First-principles data

When neutral antisite Sb on the Ag sublattice (site 3 of 4) in Ag6SnSb in Pmm2, #25 (32-atom cell, from the pure elements) is calculated with PET-MAD-S 1.6 (machine-learned potential), the defect formation energy is 1.04 eV. When a Zn2SeTe(11-20) slab in P3m1, #156 (8.4 Å film) is calculated with TPSS, the electron affinity is 3.56 eV. We ran PBEsol on an YPbPS(110) slab in P4/mmm, #123 (5.7 Å film) and found that its surface energy is 0.51 J/m². When a TiSiO4(100) slab in Cmmm, #65 (6.3 Å film) is calculated with PBE, the ionization potential is 7.76 eV. When In replacing Hf in t-HfO2 (1 in 8) is calculated with PBE, the lattice constant a is 3.618 Å, the lattice constant c is 5.241 Å, the mean distance from the doped site to its 4 nearest neighbours is 2.142 Å and the change in volume per atom is 1.870 %. When a c-BAs(110) slab (6.8 Å film) is calculated with PBEsol, the calculated smallest direct gap is 1.558 eV. When bulk BAs (zinc blende, F-43m) is measured, the smallest direct gap is 4.12 eV (300 K, spectroscopic ellipsometry). We ran LDA on a MgZnTe2(110) slab in Pmc21, #26 (3.9 Å film) and found that its ionization potential is 5.85 eV. When C replacing N (site 3 of 3) in TaNb4N5 in P-6m2, #187 (20% C) is calculated with r2SCAN, the lattice constant a is 2.970 Å, the lattice constant c is 14.35 Å, the mean distance from the doped site to its 6 nearest neighbours is 2.225 Å and the change in volume per atom is 1.085 %. We ran MACE-MPA-0+D3(BJ) (machine-learned potential) on ZrTiSi2N4O2 in P1, #1 and found that its energy of formation is -1.78 eV per atom. When Hg2ZnSTe2 in Imm2 is calculated with SevenNet-0 (machine-learned potential), the energy of formation is -0.28 eV per atom. When a slab model of the (11-20) surface of LuLa (about 11 Å thick, with Ca for the outermost La) is calculated with PBEsol, the mean distance to the nearest neighbour is 3.345 Å, the height between the outermost atoms is 9.585 Å and the distance from a replaced site to the nearest atom of the rest of the film is 3.616 Å. We ran PET-OMat-S (machine-learned potential) on KH in Fm-3m, #225 and found that its volume is 23.2 Å³ per atom. In the lab, it shows a volume of 23.15 Å³/atom (diffraction). When a HfWO4(001) slab in P21, #4 (10.4 Å film) is calculated with PBE, the work function is 2.75 eV. We ran LDA on InGaN2 in P4/mmm, #123 (remark: doubtful) and found that its density of states within about 0.4 eV of the Fermi level is 0.099 states/eV per atom. When P replacing S (site 1 of 2) in LiHS in Pmc21, #26 (1 in 8) is calculated with PBEsol, the net spin moment of the cell is 1 μB and the largest spin moment on one atom is 0.283 μB. We ran PBE on the neutral As self-interstitial in Ga3AlAs4 in Amm2, #38 (32-atom cell, from the pure elements) (remark: doubtful: it includes the strain energy of another functional's geometry) and found that its defect formation energy is 3.64 eV.